Simulation summary

compound  space group  theory  remark  volume [Å³ per atom]  lab value
Mg8La  I4/mmm  SevenNet-0 (machine-learned potential)  doubtful: it relaxed to a cell whose proportions differ from the given one's by over 8%  25  -
ZnAuPd2  P4/mmm  r2SCAN meta-GGA  -  15  -
Sr2Ni4Mg3Zn3  Cmmm  GGA-PBEsol  -  18  -
Cs2SeO4  Fmmm  GGA-PBEsol  -  17  Cs2SeO4 (Pnma): volume = 21.71 Å³/atom (diffraction)
AlCu2Ca  P6_3/mmc  r2SCAN meta-GGA  -  19  -
Ta2CuO6  P-1  HSE06 hybrid DFT  not the ground state  13  -
BaAu2GaAl  P4/nmm  r2SCAN meta-GGA  -  23  -
ordered LiSr0.5Ca0.5MgSiN3  C2  HSE06 hybrid DFT  -  12  -
Ga2Au3Y  C2/m  r2SCAN meta-GGA  -  19  -
Sc3Au2Al4  C2/m  r2SCAN+SOC  -  18  -
Bi2Sb2As3P  Cm  MACE-MPA-0 (machine-learned potential)  -  28  -
ordered Li2SiSe1.5S1.5  P1  PET-OMAD-S (machine-learned potential)  -  21  -
CoPtNi2  I-4m2  r2SCAN meta-GGA  -  12  -
H2Al2TeSeO10  C2  SCAN+rVV10  -  11  -
AuNa5Br2Cl2  C2/m  PET-MAD-S 1.6 (machine-learned potential)  -  25  -
PbAtI  Cm  r2SCAN+rVV10  -  43  -
Fe4ScP2  P4_2/mnm  r2SCAN meta-GGA  doubtful  13  -
GaCd7Mg  Fmm2  r2SCAN meta-GGA  -  21  -
BaGeAs2  I-42d  r2SCAN meta-GGA  -  28  -
Ga6Cu2AsP3Te4  Fmm2  GGA-PBEsol  -  24  -
PtNi2Co21  Immm  EAM (force field)  -  11  -
ZnCu2IrSc4  R-3m  r2SCAN+D3(BJ)-ATM  -  17  -
HfAgScSe4  Imma  SG4  -  24  -
Pd3NiY4Si2  Cm  PET-OMat-S (machine-learned potential)  -  20  -
ZnAgZr4  P4/mmm  MACE-MPA-0 (machine-learned potential)  -  21  -
AlTaN2  P3m1  PET-OMat-S (machine-learned potential)  -  12  -
Mo4WSi3  I4/mcm  r2SCAN meta-GGA  -  14  -
CoGaGe  F-43m  PET-OMat-S (machine-learned potential)  -  15  -
Pd6Ti2HfZr3  Cmmm  MS-PBEl  -  17  -
ordered Sn0.5Ge0.5Se0.125S0.875  P1  rev-vdW-DF2  -  23  -
CdPb4S3Se2  R3m  HSE06 hybrid DFT  -  26  -
LaSO  Cmce  GGA-PBEsol  -  19  volume = 19.43 Å³/atom (diffraction)